1. C49 zirconium disilicide: DFT-r2SCAN unit-cell edge length a 3.688 angstrom, b-axis lattice constant 14.87 angstrom, lattice parameter c 3.665 angstrom, ρ_calc 4.870 g/cm3, mean nearest-neighbour distance 2.571 angstrom, distance from silicon to the closest atom in its first coordination shell 2.389 angstrom; vs lab value: a = 3.72, b = 14.76, c = 3.67 Å (diffraction, on the paper's own axes), density = 4.9 g/cm³ (theoretical density)
2. monoclinic PdCo4Fe3 (Pm, No. 6), -0.75% biaxial strain parallel to (001): DFT-PBEsol unit-cell edge length a 5.627 angstrom, b-axis lattice constant 2.756 angstrom, lattice parameter c 5.856 angstrom, ρ_calc 9.321 g/cm3, mean nearest-neighbour distance 2.403 angstrom, distance from palladium to the closest atom in its first coordination shell 2.536 angstrom